DFT results

TaWN (P4/nmm, no. 129)
functional: GGA-PBEsol
V/N: 12 Å³ per atom

K2S (Fm-3m, no. 225)
functional: GGA-PBEsol
V/N: 33 Å³ per atom
experimental value: volume 33.65 Å³/atom (diffraction)

CuAgAl2S4 (I-4, no. 82)
functional: GGA-PBEsol
V/N: 19 Å³ per atom

LuZr2B6 (R-3m, no. 166)
functional: PET-OMAD-S (machine-learned potential)
V/N: 10 Å³ per atom

HgMgSe2 (R3m, no. 160)
functional: DFT-LDA
V/N: 27 Å³ per atom

Nb2ZrC3 (P-3m1, no. 164)
functional: GGA-PBEsol
V/N: 12 Å³ per atom

B2 RhAl, -1.5% uniaxial strain along [111]
functional: r²SCAN
V/N: 13 Å³ per atom

Cu3Au-type Pt3Zn
functional: r²SCAN
V/N: 15 Å³ per atom
experimental value: volume 14.75 Å³/atom (diffraction)

CaNiCl3 (Pm-3m, no. 221)
functional: GGA-PBE
V/N: 21 Å³ per atom

BeTe (F-43m)
functional: PET-OMat-S (machine-learned potential)
V/N: 23 Å³ per atom

face-centered cubic Ir
functional: PET-MAD-S 1.6 (machine-learned potential)
V/N: 14 Å³ per atom
experimental value: volume 14.15 Å³/atom (diffraction)

HfSiC2 (P-4m2, no. 115)
functional: GGA-PBEsol
V/N: 13 Å³ per atom

YOs2Si2 (I4/mmm, no. 139)
functional: GGA-PBEsol
V/N: 16 Å³ per atom

SiC (P3m1, no. 156), +1% uniaxial strain along [1-100]
functional: Tersoff (force field)
V/N: 11 Å³ per atom
experimental value: unstrained SiC (R3m): volume 10.33 Å³/atom (diffraction)

Ag2CuAl (I-4m2)
functional: AM05
V/N: 15 Å³ per atom

GeC (R-3m), +1.2% biaxial strain in the (0001) plane
functional: MACE-MPA-0 (machine-learned potential)
V/N: 13 Å³ per atom

Zn2SSe (P-4m2, no. 115), -3% biaxial strain in the (001) plane
functional: PET-OMAD-S+D3(BJ) (machine-learned potential)
V/N: 20 Å³ per atom

TiSi2C3 (P3m1, no. 156), -0.75% biaxial strain in the (0001) plane
functional: PET-OMat-S (machine-learned potential)
V/N: 11 Å³ per atom

hexagonal NiSe (P63/mmc)
functional: GGA-PBEsol
V/N: 15 Å³ per atom
experimental value: volume 15.55 Å³/atom (diffraction)

Ruddlesden-Popper Ba2SnO4 (I4/mmm), +1.6% uniaxial strain along [001]
functional: GGA-PBEsol
V/N: 16 Å³ per atom
experimental value: unstrained Ba2SnO4 (I4/mmm): volume 16.17 Å³/atom (diffraction)

rock-salt PbSe, -0.5% biaxial strain in the (111) plane
functional: GGA-PBE
V/N: 30 Å³ per atom
experimental value: unstrained PbSe (Fm-3m): volume 28.71 Å³/atom (diffraction)

CsCl-type ScAg, +3% uniaxial strain along [001]
functional: PET-OMAD-S (machine-learned potential)
V/N: 19 Å³ per atom
experimental value: unstrained ScAg (Pm-3m): volume 19.86 Å³/atom (diffraction)

TiVRu2 (Fm-3m, no. 225)
functional: PET-OMAD-S (machine-learned potential)
V/N: 14 Å³ per atom

nitratine (NaNO3)
functional: PET-OMAD-S (machine-learned potential)
V/N: 12 Å³ per atom
experimental value: volume 12.28 Å³/atom (diffraction)

cubic BaCl2 (Fm-3m, no. 225)
functional: rSCAN
V/N: 33 Å³ per atom
experimental value: volume 32.95 Å³/atom (diffraction)

wurtzite AlN, -1% biaxial strain in the (0001) plane
functional: PET-OMat-S+D3(BJ) (machine-learned potential)
V/N: 10 Å³ per atom
experimental value: unstrained AlN (P63mc): volume 10.43 Å³/atom (diffraction)

beta-Mg2Si
functional: GGA-PBEsol
V/N: 21 Å³ per atom
experimental value: volume 21.22 Å³/atom (diffraction)

AlB2-type ScB2, -1.6% biaxial strain in the (10-10) plane
functional: GGA-PBE
V/N: 10 Å³ per atom
experimental value: unstrained ScB2 (P6/mmm): volume 10.08 Å³/atom (diffraction)

AlBP2 (P-4m2, no. 115), at 20 GPa
functional: PET-OMAD-S (machine-learned potential)
V/N: 14 Å³ per atom

face-centered cubic Ti
functional: EAM (force field)
V/N: 18 Å³ per atom
experimental value: Ti (P63/mmc): volume 17.66 Å³/atom (diffraction)

Ca2Pd2Mg (Immm, no. 71)
functional: DFT-LDA
V/N: 21 Å³ per atom

rock-salt SrSe (Fm-3m), +1.5% biaxial strain in the (001) plane
functional: WC
V/N: 31 Å³ per atom
experimental value: unstrained SrSe (Fm-3m): volume 30.23 Å³/atom (diffraction)